Computed values

## RbNdS2 in R-3m, +4.5% shear strain between [0001] and [11-20]
CHGNet 0.3.0 (machine-learned potential) results
strain energy E_s: 2.277 meV per atom
shearing stress: 0.562 GPa

## C4H6 in C2/m
HSE06+D3(BJ) results
electron effective mass: 0.66 m₀

## Co3Zn2B2 in Cmmm, on the lattice of Co3Al2B2
r²SCAN results
computed electronic band gap: 0.00 eV

## In3GaPAs3 in P3m1
GGA-PBEsol results
computed electronic band gap: 0.00 eV

## YScSe2O6F2 in Pm
HSE results
computed electronic band gap: 5.21 eV

## InAl3BN5 in Cm
HSE results
average In-site bond length (4 nearest neighbors): 2.117 Å

## Cd3Sn2Se2Te3 in C2/m, +0.75% biaxial strain in the (001) plane
HISS results
computed electronic band gap: 0.00 eV

## Au2NiSn in P4/mmm
HSE results
density of states within about 0.2 eV of the Fermi energy: 0.342 states/eV per atom
average band velocity magnitude at E_F: 9.353 10⁵ m/s
VRH shear modulus G: 18.26 GPa
E_VRH: 52.44 GPa
C11: 162.1 GPa
C12: 150.7 GPa

## BaPb3S4 in Cmmm
AM05 results
remark: doubtful
directionally averaged hole effective mass (harmonic mean): 0.162 m₀

## orthorhombic potassium metaniobate, at 10 GPa
AM05 results
electron effective mass: 0.41 m₀

## Cr4Al11 in P-1, +3.6% uniaxial strain along [100], other dimensions held
GGA-PBEsol results
average nearest-neighbor distance: 2.524 Å
smallest first-neighbour distance of aluminum: 2.475 Å
distance from Al to its farthest first-shell neighbor: 3.323 Å

## C10H9N3 in P-1, at 0.5 GPa
HSE06+D3 results
distance from N to its farthest first-shell neighbor: 1.450 Å
dilatation ΔV/V: -4.119 %

## AuCuGaAl in F-43m
SCAN results
density of states within about 0.2 eV of the Fermi energy: 0.362 states/eV per atom
average band velocity magnitude at E_F: 8.699 10⁵ m/s

## Ni2AuSn4 in R-3m, +1.2% biaxial strain in the (11-20) plane
GGA-PBEsol results
average volume per atom: 19.7 Å3/atom

## V3Co4Si in Pmmm
r²SCAN results
formation energy per atom: -0.29 eV atom⁻¹

## Pb4HgS5 in R-3m
PET-MAD-S 1.6 (machine-learned potential) results
average volume per atom: 25.6 Å3/atom

## C6H12N2O8 in P-1
HSE06+D3 results
computed electronic band gap: 5.38 eV

## Zr2CrTi2Mn in Cmcm
PET-OMat-S (machine-learned potential) results
B_0: 117 GPa

## WRh3 in P6_3/mmc
vdW-DF-cx results
formation energy per atom: -0.29 eV atom⁻¹

## ordered TiI2.5Br0.5 in Cm
HSE results
remark: doubtful: it includes the strain energy of another functional's geometry
formation energy per atom: -1.20 eV atom⁻¹

## Hf2S2SeTe in P21/m
GGA-PBEsol results
average Hf-site bond length (6 nearest neighbors): 2.643 Å

## CoCu4Ag4 in I4/mmm
PBEsol+DMFT results
remark: not the ground state
long-time d-shell moment in the paramagnet (maximum over sites): 1.792 Bohr magnetons
largest instantaneous d-shell moment m_inst: 1.913 Bohr magnetons

## scandium monobismuthide in R-3m, on the lattice of AmBi
GGA-PBEsol results
average nearest-neighbor distance: 3.187 Å
average Sc-site bond length (6 nearest neighbors): 3.187 Å

## BaCu2O2 in I4_1/amd, +1.5% biaxial strain in the (110) plane
r²SCAN results
average volume per atom: 16.6 Å3/atom
experiment: unstrained BaCu2O2 (I41/amd): volume = 16.48 Å³/atom (diffraction)

## Cu5Sn in R32
GGA-PBEsol results
average volume per atom: 13.0 Å3/atom

## Dy2FeRu3Si4 in C222
GGA-PBEsol results
magnetic moment per atom: 0.99 μB per atom

## MoWTl2O8 in Pmmm
rMS-RPBEl results
computed electronic band gap: 0.00 eV

## ordered Cd0.8Hg0.2Se in I4/mmm
r²SCAN results
formation energy per atom: -0.53 eV atom⁻¹

## Cr3Te4 in R-3
SevenNet-0 (machine-learned potential) results
C44: 18.65 GPa
Hill-averaged Poisson ratio: 0.239
polycrystalline longitudinal sound velocity: 2.362 km/s
polycrystalline transverse sound velocity: 1.383 km/s
elastic-constant Debye temperature T_D: 158.0 K

## BaSrRu2Rh4In8 in P2/m
PET-OMat-S (machine-learned potential) results
remark: without LO-TO splitting
maximum zone-center phonon frequency (no LO-TO splitting): 199 cm^-1

## La6As2SbBi3 in C2/m, -2% biaxial strain in the (010) plane
r²SCAN results
average volume per atom: 33.2 Å3/atom

## Ag2CuSnTe4 in Aem2
r²SCAN results
average volume per atom: 30.9 Å3/atom